Simulation summary

C<sub>6</sub>H<sub>8</sub>FeN<sub>4</sub>O<sub>3</sub> (space group P-1) | r²SCAN+rVV10 | V/N 10 Å^3/atom [experiment: volume = 10.95 Å³/atom (110 K, diffraction)]
Ga<sub>3</sub>Ti<sub>2</sub>Zr<sub>3</sub> (space group P6<sub>3</sub>/mcm) | DFT (r2SCAN) | V/N 19 Å^3/atom [experiment: volume = 18.94 Å³/atom (diffraction)]
CeGePd<sub>2</sub>Si (space group I4mm) | DFT (r2SCAN) | V/N 18 Å^3/atom
Ba2Zn5Ga3 (space group P-4m2) | DFT (r2SCAN) | V/N 22 Å^3/atom